Simulation summary

Compound, Space group, Theory, Result, measured
(101) ErWC2 surface, Pnma, DFT-r2SCAN, work function 2.76 eV, -
TaGa, Cmcm, G0W0 from r²SCAN, lifetime of electrons at 2 eV by G0W0 12.7 fs; inelastic mean free path of electrons at 2 eV by G0W0 5.5 nm; inelastic mean free path of electrons at 5 eV by G0W0 1.3 nm; lifetime of holes at 2 eV by G0W0 13.2 fs; inelastic mean free path of holes at 2 eV by G0W0 4.4 nm, -
Sc7In3N2, Cmmm, DFT-r2SCAN, shear modulus 68 GPa; Young's modulus 165 GPa, -
BaNd2ZnS5, I4/mcm, DFT-r2SCAN, volume 23.6 Å³/atom, volume 23.24 Å³/atom (diffraction)